CuP4S3I (space group P-1) by r2SCAN+rVV10 with independent particles and HSE06's gap, at long wavelengths -> static birefringence Δn (IPA) 0.203, index of refraction n(λ → ∞) at the independent-particle level 2.47
RbMnBi (space group P4/nmm) by r2SCAN+rVV10 -> cell volume per atom 32.9 A^3/atom
Cs2Sn2O3 (space group I4/mmm) by r2SCAN+rVV10 -> net magnetization 0.00 μ_B/atom
YbAg (space group Pm-3m) by r2SCAN meta-GGA -> crystal density 9.86 g/cc, energy relative to the most stable decomposition products -34 meV per atom, cohesive energy 2.79 eV per atom, density of states at the Fermi level 1.02 per eV per atom; vs experiment: density = 9.36 g/cm³ (high-temperature form, CsCl type, X-ray density, X-ray diffraction)
LiMgVO4 (space group Cmcm) by HSE06 hybrid DFT -> calculated minimum direct band gap 5.21 eV; vs experiment: band gap = 3.43 eV (powder, UV-Vis diffuse reflectance)
Y2SiCl2 (space group P-3m1), temperature: 300, bands: hse06, doping: 20 by Boltzmann transport in two models of scattering (r2SCAN's bands fitted to HSE06's, with spin-orbit coupling) -> two-signed Seebeck coefficient at 300 K -308 μV K⁻¹
cubic GeSe by HSE06 hybrid DFT -> calculated minimum direct band gap 0.10 eV; vs experiment: GeSe (orthorhombic layered, Pnma): smallest direct gap = 1.21 eV (300 K, photoreflectance)
CuZn2GaS4 (space group Pmn21), temperature: 300 by Boltzmann equation in r2SCAN -> avg. lattice thermal conductivity (LTC) at 300 K with the r2SCAN meta-GGA 15.7 W/(m K)